First-principles data

According to LDA, a two-dimensional structure of Mo₂SSe₅W in Cm, No. 8 (2L) has a hole mass (harmonic mean over directions) of 1.540 m_e. At the LDA level, Zr6TiBi2 in P31m shows a density of states within about 0.4 eV of the Fermi level of 0.869 states/eV per atom. At the HSE06 level, the MoNZr(110) surface in P4/nmm, No. 129 (9.0 Å thick film) (remark: doubtful: it includes the strain energy of another functional's geometry) shows a surface energy of 2.12 J/m2. According to MACE-MPA-0 (machine-learned potential), neutral Vac_Hf (11-fold site) in Hf₆NbSn₂ in P31m, No. 157 (pure-element reservoirs, 27-atom supercell) (remark: doubtful: it relaxed to a cell whose proportions differ from the given one's by over 8%) has a formation energy of 2.30 eV. According to BEEF-vdW, Rh_Si in Cr3Si-type Mo₃Si (sublattice concentration 1/8) (remark: doubtful: it includes the strain energy of another functional's geometry) has a substitution energy of 1.25 eV. At the CHGNet 0.3.0 (machine-learned potential) level, CoF₆Os in R3̄, No. 148 shows a volume of 13.6 Å³/atom. At the r2SCAN+D3(BJ)-ATM level, a two-dimensional structure of InSbSe₃ in P3m1, No. 156 (1L nanosheet) shows a cleavage energy of 0.27 J/m2. At the rSCAN level, Sb_Si in BaIr₄Si₄ in I4/m, No. 87 (sublattice concentration 1/12) shows a density of states within about 0.4 eV of the Fermi level of 0.279 states/eV per atom. At the r2SCAN+rVV10 level, Ir substituting for Co in V6RuCo in Pm-3 (1 in 4) shows a substitution energy of -1.66 eV. According to PET-OMat-S (machine-learned potential), MgCe in Pm-3m has a volume of 28.0 Å³/atom. Measurements on it find a volume of 29.61 Å³/atom (diffraction). According to r2SCANh, Ni_Cu in AsCaCu in P31m, No. 157 (sublattice concentration 1/9) (remark: doubtful: the moment doesn't fit the electron count, so bands are partly filled on this k-mesh) has a calculated gap between filled and empty levels of 0.000 eV, a net spin moment of the cell of 1.25 μB and a largest spin moment on one atom of 0.924 μB. According to vdW-DF-C09, post-perovskite CaO₃Rh has a density of states within about 0.4 eV of the Fermi level of 0.622 states/eV per atom and a largest spin moment on one atom of 0.020 μB.